DFT results

hexagonal AuO2Sc [P63/mmc] by DFT (PBEsol) (remark: without LO-TO splitting) → highest phonon wavenumber at q = 0 (without LO–TO splitting) 692 cm-1
tetragonal NbN (niobium mononitride) [I41md] by DFT (PBEsol) (remark: without LO-TO splitting) → highest phonon wavenumber at q = 0 (without LO–TO splitting) 587 cm-1
tetragonal CdHf2 [I4/mmm] by DFT (PBEsol) (remark: without LO-TO splitting) → highest phonon wavenumber at q = 0 (without LO–TO splitting) 143 cm-1
tetragonal Cd4Sr [I4/mmm] by MACE-MPA-0 (machine-learned potential) (remark: without LO-TO splitting) → highest phonon wavenumber at q = 0 (without LO–TO splitting) 127 cm-1
tetragonal BeS2Zn [P-4m2] by DFT (PBE) (remark: without LO-TO splitting) → highest phonon wavenumber at q = 0 (without LO–TO splitting) 551 cm-1
hexagonal LiNbO3 (LN) [P63] by DFT (PBEsol) (remark: without LO-TO splitting) → highest phonon wavenumber at q = 0 (without LO–TO splitting) 840 cm-1 [expt.: LiNbO3 (R-3): highest zone-centre phonon 738 cm⁻¹ (powder, Raman scattering)]
trigonal AgCuGa [P3m1] by PET-OMat-S (machine-learned potential) (remark: without LO-TO splitting) → highest phonon wavenumber at q = 0 (without LO–TO splitting) 191 cm-1
hexagonal LiMg [P-6m2] by DFT (PBE) (remark: without LO-TO splitting) → highest phonon wavenumber at q = 0 (without LO–TO splitting) 308 cm-1
trigonal CMoOTa [P3m1] by DFT (PBEsol) (remark: without LO-TO splitting) → highest phonon wavenumber at q = 0 (without LO–TO splitting) 675 cm-1
hexagonal HfN (hafnium mononitride) [P63/mmc] by r2SCAN meta-GGA (remark: without LO-TO splitting) → highest phonon wavenumber at q = 0 (without LO–TO splitting) 648 cm-1
hexagonal HfN2Ti [P-6m2] by r2SCAN meta-GGA (remark: without LO-TO splitting) → highest phonon wavenumber at q = 0 (without LO–TO splitting) 674 cm-1
trigonal Pb2S2SeSn [P-3m1] by DFT (PBEsol) (remark: without LO-TO splitting) → highest phonon wavenumber at q = 0 (without LO–TO splitting) 223 cm-1
InBN2 [P-4m2] by DFT (PBEsol) (remark: without LO-TO splitting) → highest phonon wavenumber at q = 0 (without LO–TO splitting) 881 cm-1
hexagonal AgAl2Cu [P-6m2] by PET-OMAD-S (machine-learned potential) (remark: without LO-TO splitting) → highest phonon wavenumber at q = 0 (without LO–TO splitting) 282 cm-1
HgZnSSe [R3m] by DFT (PBE) (remark: without LO-TO splitting) → highest phonon wavenumber at q = 0 (without LO–TO splitting) 254 cm-1
Heusler AlCu2Zr [Fm-3m] by DFT (PBEsol) (remark: without LO-TO splitting) → highest phonon wavenumber at q = 0 (without LO–TO splitting) 264 cm-1
rhombohedral AsBrSr2 [R-3m] by WC (remark: without LO-TO splitting) → highest phonon wavenumber at q = 0 (without LO–TO splitting) 160 cm-1
Nowotny–Juza lithium zinc phosphide by DFT (PBEsol) (remark: without LO-TO splitting) → highest phonon wavenumber at q = 0 (without LO–TO splitting) 379 cm-1 [expt.: highest zone-centre phonon 363 cm⁻¹ (Raman scattering)]
trigonal BeCdSSe [P3m1], (0001) biaxial strain, ε = -3.6% by DFT (PBEsol) (remark: without LO-TO splitting) → highest phonon wavenumber at q = 0 (without LO–TO splitting) 523 cm-1
tetragonal Al2BGaN4 [I-4] by DFT (PBEsol) (remark: without LO-TO splitting) → highest phonon wavenumber at q = 0 (without LO–TO splitting) 787 cm-1
TiRhCoAl [P4mm] by MACE-MPA-0 (machine-learned potential) (remark: without LO-TO splitting) → highest phonon wavenumber at q = 0 (without LO–TO splitting) 352 cm-1
tetragonal Al2GaInN4 [I-42m] by DFT (PBEsol) (remark: without LO-TO splitting) → highest phonon wavenumber at q = 0 (without LO–TO splitting) 658 cm-1
zinc-blende ZnSe [F-43m], (111) biaxial strain, ε = +2% by DFT (PBEsol) (remark: without LO-TO splitting) → highest phonon wavenumber at q = 0 (without LO–TO splitting) 206 cm-1 [expt.: unstrained ZnSe (zincblende, F-43m): highest zone-centre phonon 207 cm⁻¹ (Raman scattering)]
BN [F-43m], -2.4% uniaxial strain along [110] by DFT (PBEsol) (remark: without LO-TO splitting) → highest phonon wavenumber at q = 0 (without LO–TO splitting) 1107 cm-1 [expt.: unstrained BN (zinc blende (cubic), F-43m): highest zone-centre phonon 1056 cm⁻¹ (Raman scattering)]
defect chalcopyrite Al2HgS4 by PET-OMAD-S (machine-learned potential) (remark: without LO-TO splitting) → highest phonon wavenumber at q = 0 (without LO–TO splitting) 446 cm-1
cubic LiZr [Pm-3m], lattice fixed to that of ZrRu by MACE-MPA-0 (machine-learned potential) (remark: without LO-TO splitting) → highest phonon wavenumber at q = 0 (without LO–TO splitting) 405 cm-1
tetragonal GeNbSi3W [P4mm] by PET-OMat-S (machine-learned potential) (remark: without LO-TO splitting) → highest phonon wavenumber at q = 0 (without LO–TO splitting) 390 cm-1
Heusler HfPd2Al [Fm-3m], at 16 GPa by PET-OMAD-S (machine-learned potential) (remark: without LO-TO splitting) → highest phonon wavenumber at q = 0 (without LO–TO splitting) 284 cm-1
rock-salt rubidium hydride by DFT (PBE) (remark: without LO-TO splitting) → highest phonon wavenumber at q = 0 (without LO–TO splitting) 396 cm-1
cubic MoRhTaW [F-43m] by MACE-MPA-0 (machine-learned potential) (remark: without LO-TO splitting) → highest phonon wavenumber at q = 0 (without LO–TO splitting) 186 cm-1
HfMoC [P3m1] by DFT (PBEsol) (remark: without LO-TO splitting) → highest phonon wavenumber at q = 0 (without LO–TO splitting) 632 cm-1
hexagonal N2VW [P-6m2] by r2SCAN meta-GGA (remark: without LO-TO splitting) → highest phonon wavenumber at q = 0 (without LO–TO splitting) 633 cm-1